* MnFePtGa (F-43m): GGA-PBE C12 177.0 GPa, C44 110.7 GPa, largest single-site spin moment (m_max) 2.954 μ_B, Poisson's ratio from the Hill-averaged bulk and shear moduli 0.371
* Hf5ZrN6 (P-62m), (10-10) surface, 4.7 Å film: PET-MAD-S 1.6 (machine-learned potential) surface energy σ 2.82 J/m2
* HgMgS2, (110) film, about 11 Å thick ({100} on the underlying cubic axes), with Be for the outermost Hg: GGA-PBE ionization potential (IP) 5.16 eV
* MoNb, (100) thin film, with a thickness of about 8 Å: GGA-PBE density of states N(E) averaged over approximately E_F ± 0.2 eV 1.121 states/eV per atom
* Pd4As3PBr4 (P1): GGA-PBEsol (remark: doubtful: it includes the strain energy of another functional's geometry) energy of mixing ΔE_mix (reference states: PdPBr and PdAsBr, both in space group P212121) 9.290 meV/atom
* Ge4SSeTe2 (Pm): rev-vdW-DF2 atomic volume 25.0 Å^3/atom
* P2-NaCoO2 (P63/mmc), Pb substituting for Na, 25% Pb: GGA-PBE lattice parameter a 2.966 angstrom, lattice constant c 11.19 angstrom, average bond length at the dopant site (6 nearest neighbors) 2.797 angstrom, relative change in volume per atom 9.801 %
* orthorhombic NiB (100) (Cmcm), t_film = 5.8 Å: GGA-PBEsol work function Φ 5.18 eV
* orthorhombic BiSrO2Cl (Cmcm): GGA-PBE E_f -2.03 eV atom⁻¹
* tetragonal ordered Sc0.8Al0.2N (110) (I4/mmm), t_film = 8.9 Å: PET-MAD-S 1.6 (machine-learned potential) surface energy σ 1.30 J/m2
* rhombohedral ordered Ge1.5Si1.5N4 (R-3m), Ge_{Si}^0 center (4-fold site), 28-site supercell, all Δμ = 0 relative to the elemental phases: r²SCAN E_f 2.12 eV
* monoclinic ordered In0.5Al0.25Ga0.25P (Cm): GGA-PBE calculated energy gap 1.10 eV [observed: In0.5Al0.25Ga0.25P (alloy, F-43m): band gap = 2.25 eV (disordered alloy, at direct-indirect crossover composition)]
* monoclinic ReMoSe4 (Cm), 2D sheet, N = 2 layers: LDA density of states N(E) averaged over approximately E_F ± 0.2 eV 0.443 states/eV per atom
* FeSi-type AlPt (001), t_film = 4.9 Å: WC work function Φ 4.80 eV
* Rb2S, (111) film, about 9 Å thick: WC calculated energy gap 2.17 eV
* sinoite (Si2N2O), Sb_{Si} center, site fraction 1/12: GGA-PBEsol (remark: doubtful: it includes the strain energy of another functional's geometry) substitutional energy 5.93 eV
* cubic NiSiAs (110) (F-43m), t_film = 5.9 Å: revPBE (remark: doubtful: it includes the strain energy of another functional's geometry) surface energy σ 0.47 J/m2
* monoclinic Mo3SSe3Te2 (Cm), 2D sheet, number of layers: 1: PBE+D3(BJ) energy of cleavage 0.52 J/m2
* Td-WTe2, I_{Te} center (site 3 of 4), site fraction 1/16: r²SCAN+rVV10 density of states N(E) averaged over approximately E_F ± 0.4 eV 0.271 states/eV per atom
* K5AuSb2 (R-3m): PET-OMat-S (machine-learned potential) (remark: without LO-TO splitting) highest Γ-point phonon frequency 158 1/cm
* rhombohedral SnZnAs2 (R3m), C_{As} center (next to 1 Sn and 3 Zn), site fraction 1/14: GGA-PBEsol density of states N(E) averaged over approximately E_F ± 0.4 eV 0.163 states/eV per atom
* Al2ZnO4 spinel (Fd-3m), V_{Zn}^0 center, 28-site supercell, all Δμ = 0 relative to the elemental phases: GGA-PBEsol E_f 6.50 eV
* InP, (110) film, about 10 Å thick, with Al for the outermost In: GGA-PBE (remark: doubtful) density of states N(E) averaged over approximately E_F ± 0.2 eV 0.423 states/eV per atom
* tetragonal ordered CsIn0.5Al0.5Br2Cl (I4/mmm): GGA-PBEsol calculated energy gap 2.01 eV
* L12 NiFe3 (Pm-3m): GGA-PBE net magnetization 1.60 μ_B/atom
* trigonal ordered MoSSe0.5Te0.5 (P3m1), Te_{i}^0 center, 24-site supercell, all Δμ = 0 relative to the elemental phases: LDA (remark: doubtful: it includes the strain energy of another functional's geometry) E_f 2.31 eV
* hexagonal CuAl (P-6m2), Co_{Cu} center, site fraction 1/18: r²SCAN substitutional energy -0.55 eV
* tetragonal ordered LuSi2Ta0.5Nb0.5O8 (P-4m2), V_{O}^0 center (site 2 of 4), 24-site supercell, all Δμ = 0 relative to the elemental phases: GGA-PBE E_f 5.22 eV
* NbNO (I41md), (110) surface, 4.2 Å film: GGA-PBEsol calculated E_g (direct) 1.018 eV [observed: NbNO (P21/c): band gap = 2.1 eV (film)]
* kyanite (Al2SiO5), Pb_{Al} center (site 3 of 4), site fraction 1/8: GGA-PBEsol (remark: doubtful) net μ_spin per cell 0.499 μ_B, largest single-site spin moment (m_max) 0.152 μ_B
* trigonal PtSb2 (10-10) (P-3m1), t_film = 6.9 Å: PET-OMAD-S (machine-learned potential) surface energy σ 0.79 J/m2
* monoclinic Pb5AlS2Se2Te2 (Cm), close dopant pair: r²SCAN d_min(Al–Al) 3.235 angstrom